Simulation summary

Compound & Space group & Case & Theory & Result & expt. \\
\hline
β-PtO2 & Pnnm & - & HSE06 & computed band gap 1.8 eV & PtO2 (P-3m1): band gap 1.8 eV (nanostructure, quoted from Jin et al.) \\
RbInH₂ & Cmcm, No. 63 & - & r2SCAN & volume 24 Å³/atom & - \\
Na₂CoS₂ & Ibam, No. 72 & - & r2SCAN+rVV10 & magnetic moment 0.0 μB/atom & - \\
V₁₁Ga₂Al₃ & P-4m2, No. 115 & - & PBE & density 5.82 g/cm³; energy above competing phases 1 meV/atom; cohesive energy 4.86 eV/atom; states at Fermi level 1.36 per eV per atom & - \\
GeNCl & Pca2₁, No. 29 & (010) surface & HSE06, with the vacuum from r2SCAN+rVV10 & ionisation energy by HSE06 8.42 eV; electron affinity by HSE06 3.57 eV & - \\
Ba₂Cu₃O₅ & Imm2, No. 44 & - & r2SCAN & volume 16 Å³/atom & - \\
K₂TcBr₆ & P4/mnc, No. 128 & - & r2SCAN+rVV10 & formation energy -1.3 eV/atom & - \\
Y₃ScH₄ & P-43m, No. 215 & - & r2SCAN & largest atomic moment 0.07 μB; magnetisation 0.11 T; size of the spin polarisation at Fermi level 2 %; lead of parallel spins over the best other order 8 meV per magnetic atom & - \\
LiMgNbVO₄ & Pnma, No. 62 & - & r2SCAN & largest atomic moment 1.93 μB; magnetisation 0.00 T; size of the spin polarisation at Fermi level 0.0 %; lead of parallel spins over the best other order -327.7 meV per magnetic atom & - \\
OsC₂O₂I₃ & Cm, No. 8 & - & r2SCAN+rVV10 & computed band gap 1.1 eV & - \\
MnB2 & R-3m & - & r2SCAN & largest atomic moment 2.10 μB; magnetisation 0.00 T; size of the spin polarisation at Fermi level 0.0 %; lead of parallel spins over the best other order -136 meV per magnetic atom & MnB2 (AlB2 type, P6/mmm): saturation moment per atom 0.0833 μB (bulk magnetic measurements); MnB2 (P6/mmm): ordered moment 2.6 μB (powder, for Mn, neutron diffraction) \\
Ac₂TiO₂N₂ & Imm2, No. 44 & - & r2SCANh & computed least direct gap 2.62 eV; density 8.80 g/cm³; energy above competing phases -31 meV/atom & - \\
BeB2 & P63mc & - & r2SCAN & volume 7 Å³/atom & - \\
MgRuBr4 & Fdd2 & - & r2SCAN+rVV10 & density 5.25 g/cm³; energy above competing phases 153 meV/atom; cohesive energy 3.29 eV/atom & - \\
BaHgPb & P-3m1, No. 164 & - & r2SCAN & volume 35 Å³/atom & - \\
CrAl₈ & R-3, No. 148 & - & r2SCAN & density 3.19 g/cm³; energy above competing phases 40 meV/atom; cohesive energy 3.63 eV/atom; states at Fermi level 0.38 per eV per atom & - \\